Formula; Symmetry; System; Theory; Remark; Mean atomic volume [Å³/atom]; experiment
tetragonal La₂CuIrAs₂O₂; P4̄m2; biaxial ε∥ = -1.5%, (001) plane; GGA-PBEsol; -; 17.5; -
monoclinic Ca₄HfPtO₈; P2/m; biaxial ε∥ = -4.5%, (010) plane; PET-OMAD-S (machine-learned potential); -; 11.8; -
Sn9Si7; P3m1; at 2 GPa; r2SCAN meta-GGA; -; 27.2; -
rhombohedral La₂PdAuO₆; R3̄; -; GGA-PBEsol; -; 13.2; -
V7Ru; I4/mmm; -; MACE-MPA-0 (machine-learned potential); -; 13.5; -
cubic Li₉NO₃; Pm3̄m; -; HSE06 hybrid DFT; -; 8.1; -
trigonal ordered Zr₀.₂Ti₀.₈Se₂; P3̄m1; at 2 gigapascals; GFN1-xTB (tight binding); doubtful: it relaxed to a cell whose proportions differ from the given one's by over 8%; 19.5; -
Sn2PSe2; R-3m; -0.8% uniaxial strain along [11-20]; rev-vdW-DF2; -; 24.5; -
trigonal ordered Cd₀.₆₂₅Hg₀.₃₇₅S; P3m1; -; PET-OMat-S+D3(BJ) (machine-learned potential); -; 25.5; -
tetragonal CSe₂; P4₂/mnm; at 4.5 gigapascals; optB88-vdW; -; 22.6; -
hexagonal Mo₄AlGeC₂; P6̄m2; biaxial ε∥ = +2.4%, (101̄0) plane; PET-OMat-S (machine-learned potential); -; 13.8; -
LiNbO3-type MgTiO₃; -; +0.75% [11̄00] uniaxial strain; SevenNet-0 (machine-learned potential); -; 10.6; unstrained MgTiO3 (R-3): volume = 10.26 Å³/atom (diffraction)
orthorhombic ordered Ga₀.₈Al₀.₂As₀.₆Sb₀.₄; Imm2; biaxial ε∥ = -0.75%, (100) plane; SevenNet-0+D3(BJ) (machine-learned potential); -; 24.8; -
CrB-type NbB; Cmcm; -; r2SCAN-L; -; 11.4; volume = 11.39 Å³/atom (diffraction)
orthorhombic C₁₂H₁₄Ru; P2₁2₁2₁; at 4.5 gigapascals; PET-OMAD-S+D3(BJ) (machine-learned potential); -; 6.7; C12H14Ru (P212121) at ambient pressure: volume = 8.68 Å³/atom (100 K, diffraction)
MnFe2Pt2Ni5; P4/mmm; -; MACE-MPA-0 (machine-learned potential); -; 12.5; -
Cd4ZnHgS6; P1; -; Stillinger-Weber (force field); -; 24.0; -
monoclinic ThSnTe₃; P2₁/m; -; HSE06 hybrid DFT; -; 34.0; -
orthorhombic HfCoGe; Pnma; biaxial ε∥ = +2.4%, (001) plane; MACE-MPA-0 (machine-learned potential); -; 15.7; -
monoclinic Zr₂Ta₂NbCo; C2/m; +1% [001] uniaxial strain; PET-OMAD-S (machine-learned potential); -; 18.2; -
rhombohedral ordered Zr₀.₅Hf₀.₅O₂; R3̄m; -; DFT-LDA; -; 10.5; -
La2CF2; R-3m; -; rev-vdW-DF2; -; 18.7; -
monoclinic ordered Cd₀.₂₅Hg₀.₂₅Zn₀.₅Te; Pm; -; Stillinger-Weber (force field); -; 31.0; -
TaSe2; P21/c; -; r2SCAN meta-GGA; -; 23.0; TaSe2 (P63/mmc): volume = 21.67 Å³/atom (diffraction)